First-principles data

ordered Zr0.5Ti0.5NCl (space group Pmm2) | PBE+D3(BJ) (remark: doubtful) | reciprocal of the direction-averaged inverse hole effective mass: 0.479 mₑ
PbGeBr6 (space group P312) | PBE+D3(BJ) | conduction-band effective mass: 0.89 mₑ
beta-SnSe (space group Cmcm) | rev-vdW-DF2 (remark: doubtful) | unit-cell parameter c: 4.273 Å
La2AuAgAl6 (space group P4mm), +1% uniaxial strain along [010] | PET-OMAD-S (machine-learned potential) | cell volume per atom: 20.5 Å^3/atom
BaPbZr2O6 (space group Pmm2), ε_biax = -1.5% in the (010) plane | PET-OMat-S+D3(BJ) (machine-learned potential) | strain energy per atom: 5.979 meV/atom | mean in-plane stress (negative in compression): -4.568 GPa
ordered In0.5Ga0.5P (space group P3m1), biaxially strained by +4.5% in the (0001) plane, cell otherwise fixed | GW (G0W0 from PBE) | theoretical band gap: 0.76 eV; vs experiment: unstrained In0.5Ga0.5P (phase not stated): band gap = 1.86 eV (lattice-matched to GaAs; varies with ordering)
ZnGeN2 (space group P3m1) | PBE+D3 (remark: doubtful: it includes the strain energy of another functional's geometry) | total energy with respect to the P21/c structure: 125.6 meV/atom
NiAl5 (space group P4/mmm) | DFT-PBE | compression modulus: 96 GPa
InCu2 (space group P-3m1) | DFT-PBEsol (remark: doubtful) | average Fermi velocity: 9.965 10⁵ m/s
Cu5Pt3 (space group P-6m2) | DFT-PBE | calculated density: 13.14 g/cm³ | average nearest-neighbor distance: 2.455 Å | lattice parameter a: 4.160 Å | unit-cell parameter c: 7.611 Å | d_avg (Pt site to first-shell neighbours): 2.671 Å
ordered Mg0.5Zn0.5Al2O4 (space group F-43m) | BLYP (remark: doubtful: it includes the strain energy of another functional's geometry) | enthalpy of formation: -3.08 eV atom⁻¹
rock salt CdS (space group Fm-3m) | SevenNet-0 (machine-learned potential) (remark: doubtful: it includes the strain energy of another functional's geometry) | enthalpy of formation: -0.50 eV atom⁻¹; vs experiment: CdS (hexagonal, P63mc): formation enthalpy = -161.9 kJ/mol
ordered Zr0.5Ti0.5S2 (space group P-3m1) | r2SCAN+rVV10 | theoretical band gap: 0.28 eV
ordered HgS0.25Te0.5Se0.25 (space group Pmm2) | DFT (LDA) | enthalpy of formation: -0.19 eV atom⁻¹
Li2CuO2 (space group C2/c) | SevenNet-0 (machine-learned potential) | cell volume per atom: 10.7 Å^3/atom; vs experiment: Li2CuO2 (Immm): volume = 9.62 Å³/atom (diffraction)
LaGaTe3 (space group P3m1) | MACE-MPA-0+D3(BJ) (machine-learned potential) (remark: doubtful: it relaxed to a cell whose proportions differ from the given one's by over 8%) | Voigt–Reuss–Hill shear modulus: 8.27 GPa | modulus of elasticity (Hill average): 23.06 GPa | single-crystal elastic constant C11: 47.25 GPa | single-crystal elastic constant C12: 30.53 GPa | single-crystal elastic constant C13: 33.31 GPa | single-crystal elastic constant C33: 37.55 GPa